Computed values

Within r2SCAN, Bi$_{15}$GaV$_{16}$O$_{64}$ (space group I$\bar{4}$m2) is found to have a heat of formation of -2.1 eV per atom.
Within r2SCAN+rVV10, Ag$_{2}$Ga$_{2}$TeSe$_{3}$ (space group C2) is found to have a heat of formation of -0.4 eV per atom.
Within r2SCAN+rVV10, CaSc$_{2}$Se$_{4}$ (space group Fd$\bar{3}$m) is found to have a heat of formation of -2.0 eV per atom.
Within r2SCAN, Pd$_{3}$CuZn$_{4}$ (space group P4/mmm) is found to have a heat of formation of -0.5 eV per atom.
Ti$_{4}$NbSiSb$_{2}$ (space group I4/mcm) was studied in r2SCAN, where its heat of formation equals -0.6 eV per atom.
Within r2SCAN, Ba$_{3}$Au$_{8}$ (space group Immm) is found to have a heat of formation of -0.7 eV per atom.
Within r2SCAN, Dy$_{3}$Ag$_{3}$Bi$_{4}$ (space group I$\bar{4}$3d) is found to have a heat of formation of -0.5 eV per atom.
Within r2SCAN, calcium metatantalate (space group Pm$\bar{3}$) is found to have a heat of formation of -3.2 eV per atom.
Ti4TaN4 (space group I4/m) was studied in LDA, where its heat of formation equals -1.9 eV per atom.
CuPd$_{5}$Se$_{8}$ (space group F$\bar{4}$3m) was studied in r2SCAN, where its heat of formation equals -0.3 eV per atom.
Na$_{8}$TbPaMo$_{8}$O$_{32}$ (space group I$\bar{4}$) was studied in r2SCAN, where its heat of formation equals -2.4 eV per atom.
Within r2SCAN, Sc3Zr5N8 (space group R-3m) is found to have a heat of formation of -2.1 eV per atom.
ZnTeO$_{4}$ (space group Cmmm) was studied in r2SCAN, where its heat of formation equals -1.2 eV per atom.
Within r2SCAN+rVV10, pyrochlore yttrium dititanate (space group Fd$\bar{3}$m) (no spin) is found to have a heat of formation of -3.7 eV per atom. In the lab, Y2Ti2O7 (Fd-3m) shows a formation enthalpy of -3870 kJ/mol (powder, 298.15 K, oxide melt solution calorimetry).
Pd$_{5}$Hg$_{3}$ (space group Cmmm) was studied in r2SCAN, where its heat of formation equals -0.2 eV per atom.
Within r2SCAN+rVV10, LiNbO3-type zinc metagermanate is found to have a heat of formation of -1.8 eV per atom.